{"formula": "tetragonal V2Se", "sg": "P4/nmm, #129", "xc": "r2SCAN+rVV10", "atomic volume [Å³ per atom]": 15.9}
{"formula": "rhombohedral LaY2Pt9", "sg": "R-3m, #166", "xc": "r2SCAN", "atomic volume [Å³ per atom]": 18.6}
{"formula": "In6Se3S2", "sg": "R-3m", "xc": "r2SCAN+rVV10", "atomic volume [Å³ per atom]": 25.1}
{"formula": "tetragonal Zr4Cu3", "sg": "I4/mmm, #139", "xc": "r2SCAN", "atomic volume [Å³ per atom]": 18.2}
{"formula": "tetragonal strontium tin oxide", "xc": "HSE06", "atomic volume [Å³ per atom]": 13.2, "measured": "SrSnO3 (Pnma): volume 13.07 Å³/atom (diffraction)"}
{"formula": "trigonal Na4Ti5O12", "xc": "r2SCAN", "atomic volume [Å³ per atom]": 11.1, "measured": "Na4Ti5O12 (P3): volume 11.15 Å³/atom (295 K, diffraction)"}
{"formula": "monoclinic Cu2SnSe2S", "sg": "Cc, #9", "xc": "r2SCAN+rVV10", "atomic volume [Å³ per atom]": 21.8}
{"formula": "CoIn4", "sg": "P4/mmm", "xc": "r2SCAN", "atomic volume [Å³ per atom]": 23.3}
{"formula": "hexagonal Zr6NiBi2", "sg": "P-62m, #189", "xc": "r2SCAN", "atomic volume [Å³ per atom]": 22.2}
{"formula": "orthorhombic NdCoSi2", "sg": "Cmcm, #63", "xc": "r2SCAN", "atomic volume [Å³ per atom]": 17.1}
{"formula": "orthorhombic AlIrO4", "sg": "Cmmm, #65", "xc": "r2SCAN", "atomic volume [Å³ per atom]": 9.8}
{"formula": "monoclinic Y6BiS3", "sg": "P21/m, #11", "xc": "r2SCAN", "atomic volume [Å³ per atom]": 25.8}
{"formula": "trigonal Ti3O", "sg": "P312, #149", "xc": "r2SCAN", "atomic volume [Å³ per atom]": 13.5, "measured": "Ti3O (P-31c): volume 13.72 Å³/atom (diffraction)"}
{"formula": "tetragonal SrLaFeO4", "sg": "I4mm, #107", "xc": "HSE06", "atomic volume [Å³ per atom]": 13.5}
{"formula": "PbHg7Zn24S32", "sg": "Cm", "xc": "HSEsol", "atomic volume [Å³ per atom]": 20.8}
{"formula": "CdGaSbS", "sg": "Pca21", "xc": "r2SCAN+rVV10", "atomic volume [Å³ per atom]": 26.6}
{"formula": "orthorhombic Mg2AsN3", "sg": "Cmc21, #36", "xc": "r2SCAN", "atomic volume [Å³ per atom]": 12.0}
{"formula": "rhombohedral Sn4GeTe4Se", "sg": "R3m, #160", "xc": "r2SCAN", "atomic volume [Å³ per atom]": 30.9}
{"formula": "La2Ag2Zn15", "sg": "R-3m", "xc": "r2SCAN", "atomic volume [Å³ per atom]": 16.6}
{"formula": "orthorhombic DyCoSi", "sg": "Pnma, #62", "xc": "r2SCAN", "atomic volume [Å³ per atom]": 16.6, "measured": "volume 16.86 Å³/atom (diffraction)"}
{"formula": "orthorhombic GaSnO(BO3)", "sg": "Pnma, #62", "xc": "r2SCAN", "atomic volume [Å³ per atom]": 12.1}
{"formula": "monoclinic Mg4SiS6", "sg": "Cc, #9", "xc": "r2SCAN+rVV10", "atomic volume [Å³ per atom]": 21.2}
{"formula": "hexagonal Cu2ZrSn", "sg": "P63/mmc, #194", "xc": "BEEF-vdW", "atomic volume [Å³ per atom]": 17.5}
{"formula": "La5Si3", "sg": "I4/mcm", "xc": "r2SCAN", "atomic volume [Å³ per atom]": 28.3, "measured": "volume 28.05 Å³/atom (diffraction)"}
{"formula": "TaSb7F40", "sg": "P-1", "xc": "rev-vdW-DF2", "atomic volume [Å³ per atom]": 14.7}
{"formula": "CuPt-ordered InGaP2", "sg": "R3m, #160", "xc": "HSE06", "atomic volume [Å³ per atom]": 23.0}
{"formula": "orthorhombic Y3CoO6", "sg": "Cmc21, #36", "xc": "HSE06", "atomic volume [Å³ per atom]": 13.2}
{"formula": "tetragonal La2Cu2In", "sg": "P4/mbm, #127", "xc": "r2SCAN", "atomic volume [Å³ per atom]": 24.3, "measured": "volume 24.39 Å³/atom (diffraction)"}
{"formula": "tetragonal SrCuTe2", "sg": "P4/nmm, #129", "xc": "r2SCAN", "atomic volume [Å³ per atom]": 29.6}
{"formula": "monoclinic zirconium triselenide", "sg": "P21/m, #11", "xc": "r2SCAN+rVV10", "atomic volume [Å³ per atom]": 24.1, "measured": "volume 23.89 Å³/atom (diffraction)"}
{"formula": "Ba3Tl2O", "sg": "Cmcm", "xc": "r2SCAN+rVV10", "atomic volume [Å³ per atom]": 36.0}
{"formula": "orthorhombic La3Au9In2", "sg": "Immm, #71", "xc": "r2SCAN", "atomic volume [Å³ per atom]": 22.5}